Hf2ZrC3 (P-3m1)
functional: PET-OMAD-S (machine-learned potential)
arithmetic mean of the Voigt and Reuss shear moduli: 154.2 GPa
VRH-averaged elastic modulus E: 376.5 GPa
C11: 421.4 GPa
C12: 112.4 GPa
C13: 139.6 GPa
C33: 394.6 GPa

CsCl-type CdLa (Pm-3m)
functional: GGA-PBEsol
atomic volume: 28.7 Å3/atom
measured: volume = 29.89 Å³/atom (diffraction)

CsCl-type AuMg
functional: GGA-PBEsol
mass density: 10.62 g/cc
mean NN distance: 2.822 angstrom
unit cell dimension a: 3.259 angstrom
mean bond length between the Au site and its 8 nearest neighbours: 2.822 angstrom
measured: a = 3.259 Å (CsCl type)

MoWN (I-4m2)
functional: GGA-PBEsol
atomic volume: 11.8 Å3/atom

GaBAsSb (R3m), +0.8% biaxial strain in the (0001) plane
functional: GGA-PBEsol
arithmetic mean of the Voigt and Reuss shear moduli: 57.21 GPa
VRH-averaged elastic modulus E: 138.0 GPa
C11: 160.2 GPa
C12: 37.08 GPa
C13: 31.18 GPa

TaHfC2 (P4/nmm), 2 + 2 superlattice
functional: GGA-PBE
formation enthalpy: -0.84 eV/atom

Al4SbAs3 (P-43m)
functional: GGA-PBEsol
remark: doubtful
total (electronic + ionic) dielectric constant: 12.4

Hf2CN (R-3m)
functional: r²SCAN
room-temperature resistivity: 11.1 μΩ cm

AlBAs2 (P-4m2), +2% biaxial strain in the (001) plane
functional: r²SCAN
atomic volume: 18.6 Å3/atom

AlInP2 (P3m1)
functional: PET-OMAD-S (machine-learned potential)
remark: without LO-TO splitting
highest phonon wavenumber at q = 0 (without LO–TO splitting): 405 1/cm

AlPtNi (I4mm)
functional: GGA-PBEsol
remark: without LO-TO splitting
highest phonon wavenumber at q = 0 (without LO–TO splitting): 335 1/cm

HfZr2NbN4 (I-4m2)
functional: GGA-PBE
atomic volume: 11.8 Å3/atom

CuAgCoMo (F-43m)
functional: GGA-PBEsol
magnetization M: 0.22 μB/atom

NiCu2Al3 (P4/mmm)
functional: r²SCAN
theoretical VBM–CBM gap: 0.00 eV

MgGeN2 (magnesium germanium nitride) (P3m1)
functional: GGA-PBEsol
bulk modulus K: 138 GPa

CaPd5 (P6/mmm)
functional: r²SCAN
atomic volume: 17.9 Å3/atom
measured: volume = 16.15 Å³/atom (diffraction)

cubic strontium fluoride
functional: PBE0@PBE
theoretical minimum direct band gap: 9.965 eV

cubic boron phosphide, +1.5% biaxial strain in the (001) plane
functional: GFN1-xTB (tight binding)
E_strain: 5.562 meV/atom
average in-plane normal stress (+ tensile, − compressive): 4.859 GPa

SrSe (strontium selenide) (Fm-3m), on the lattice of SrS
functional: LDA
theoretical VBM–CBM gap: 1.56 eV
measured: unstrained SrSe (NaCl type, Fm-3m): band gap = 3.81 eV (single crystal, 2 K, indirect, X conduction band to Gamma valence band)

WTiC (P3m1)
functional: PET-OMat-S (machine-learned potential)
bulk modulus K: 223 GPa

IrCaSi3 (I4mm)
functional: PET-MAD-S 1.6 (machine-learned potential)
atomic volume: 17.4 Å3/atom

B2 PdMg, +1% biaxial strain in the (001) plane
functional: GGA-PBEsol
atomic volume: 15.4 Å3/atom
measured: unstrained PdMg (Pm-3m): volume = 15.19 Å³/atom (diffraction)

3C-gallium phosphide
functional: GGA-PBE
atomic volume: 21.0 Å3/atom
measured: volume = 20.24 Å³/atom (diffraction)

zinc blende gallium arsenide, -3% biaxial strain in the (111) plane
functional: HSE06@PBE
theoretical minimum direct band gap: 1.275 eV
measured: unstrained GaAs (cubic, F-43m): band gap = 1.35 eV

NiZr2 (I4/mcm), +1.2% uniaxial strain along [100]
functional: GGA-PBEsol
λ_ep: 0.785
mean free path of electrons at room temperature: 2.244 nm

GeP3 (germanium triphosphide) (R-3m), on the lattice of SnP3
functional: PBE+rVV10L
electronic DOS in a window of about ±0.2 eV centered on the Fermi energy: 0.260 states/eV per atom

TiTaN2 (P-6m2)
functional: r²SCAN
C13: 150.4 GPa
C33: 665.2 GPa
C44: 123.3 GPa
Drude plasma energy ħω_p averaged over directions: 4.344 eV
unscreened plasma energy in the basal plane: 3.403 eV
Drude ħω_p (c-axis component): 5.783 eV

CsCl-type RhY
functional: GGA-PBEsol
C44: 40.75 GPa
polycrystalline Poisson's ratio ν (Hill average): 0.358
v_L (polycrystal): 4.569 km/s
S-wave velocity of the polycrystalline material: 2.146 km/s
Θ_D (elastic): 267.9 K

zircon-type hafnium silicate
functional: PBE0@PBE
theoretical VBM–CBM gap: 8.23 eV
measured: HfSiO4 (amorphous): band gap = 6.0 eV

TiP-type zirconium monoarsenide (P63/mmc), +3.6% biaxial strain in the (0001) plane
functional: r²SCAN
atomic volume: 21.3 Å3/atom
measured: unstrained ZrAs (P63/mmc): volume = 20.16 Å³/atom (diffraction)

hexagonal La2O3 (P-3m1), -2.4% biaxial strain in the (0001) plane
functional: HSE06@PBE
theoretical minimum direct band gap: 5.811 eV
measured: La2O3 (C-form, Ia-3): optical gap = 5.6 eV (film, onset of strong absorption, UV absorption edge)

Al2AsSb (P-4m2), -2% biaxial strain in the (001) plane
functional: GW (G0W0 from PBE)
theoretical minimum direct band gap: 1.411 eV